r2SCAN+rVV10 predicts that Pb2GeTe3 [P3m1] has a volume of 31.4 Å³ per atom.

PBEsol gives B2 GaCo a volume of 11.4 Å³ per atom. In experiments on GaCo (Pm-3m), the volume is 11.92 Å³/atom (diffraction).

r2SCAN+rVV10 predicts that monoclinic SnMg3Cs2P4 [No. 8] has a volume of 27.6 Å³ per atom.

r2SCAN+rVV10 gives tetragonal K2RbOCl [No. 127] a volume of 27.1 Å³ per atom.

r2SCAN gives tetragonal AlAsO4 (aluminum arsenate) [No. 82] a volume of 16.3 Å³ per atom. Experimentally, AlAsO4 (P3121) has a volume of 13.68 Å³/atom (diffraction).

HSEsol gives PbZn15Be16Se32 [I-4] a volume of 19.7 Å³ per atom.

r2SCANh predicts that Mg18Hg17GeS36 [C2] has a volume of 24.2 Å³ per atom.

r2SCAN gives cubic AlFeSr2O6 [No. 225] a volume of 10.7 Å³ per atom.

B3LYP predicts that monoclinic Si16TeS31 [No. 5] has a volume of 24.4 Å³ per atom.

r2SCAN gives Ca2Pt2Sb [C2/c] a volume of 22.3 Å³ per atom.

r2SCAN+U predicts that orthorhombic LuCrO3 (lutetium chromite) [No. 62] has a volume of 10.6 Å³ per atom.

r2SCAN+rVV10 predicts that orthorhombic Re5Ta6Ti [No. 65] has a volume of 16.1 Å³ per atom.

r2SCAN predicts that orthorhombic NbZr3CuSr23O32 [No. 38] (spin polarization neglected) has a volume of 17.3 Å³ per atom.

r2SCAN gives tetragonal Sn2GeSi [No. 122] a volume of 27.9 Å³ per atom.

r2SCAN+U gives monoclinic WLa3O7 [No. 11] a volume of 14.9 Å³ per atom.

r2SCAN predicts that rhombohedral Ti6N [No. 148] has a volume of 15.4 Å³ per atom.

r2SCAN gives K2TeO4 [I4/mmm] a volume of 14.9 Å³ per atom. When K2TeO4 (Pnma) is measured, the volume is 18.52 Å³/atom (diffraction).

r2SCAN+rVV10 predicts that tetragonal La2Sb [No. 139] has a volume of 32.5 Å³ per atom. In the lab, it shows a volume of 32.32 Å³/atom (diffraction).

r2SCAN+rVV10 gives cubic Ti(CO3)2 (titanium(IV) carbonate) [No. 205] a volume of 11.6 Å³ per atom.

r2SCAN+U predicts that Ba2ZnV2O8 [P21/c] has a volume of 15.2 Å³ per atom. In the lab, it shows a volume of 15.12 Å³/atom (diffraction).

HSEsol predicts that triclinic Sn8MnBa15Te24 [No. 1] has a volume of 39.5 Å³ per atom.

r2SCAN gives tetragonal Au2Pd5Sb [No. 139] a volume of 16.2 Å³ per atom.

r2SCAN predicts that triclinic RuZn16Si15O48 [No. 1] has a volume of 11.1 Å³ per atom.

r2SCAN gives Ti2ON2 [P1] a volume of 10.5 Å³ per atom.